| compound | space group | case | method | volume per atom [A^3/atom] | observed |
|---|---|---|---|---|---|
| FeSi-type CrSi | - | +3% (001) biaxial strain | r2SCAN | 12.3 | unstrained CrSi (P213): volume = 12.33 Å³/atom (diffraction) |
| Ag3Al4 | I4/mmm, tetragonal | - | PET-OMAD-S (machine-learned potential) | 16.3 | - |
| Ag3Sn | Pm-3m, cubic | - | optB88-vdW | 19.6 | Ag3Sn (Pmmn): volume = 18.49 Å³/atom (diffraction) |
| In2NAs | R3m | - | SevenNet-l3i5 (machine-learned potential) | 21.8 | - |
| WN2 | Fd-3m, cubic | - | r2SCAN | 25.8 | WN2 (R-3m): volume = 13.18 Å³/atom (diffraction) |
| Cr3ReSi4 | R3 | - | MACE-MPA-0 (machine-learned potential) | 13.0 | - |
| CaBi2Pb | P4/mmm, tetragonal | - | r2SCAN | 30.7 | - |
| InVP2Cl2 | P-6m2, hexagonal | - | PBE+D3(BJ) | 21.6 | - |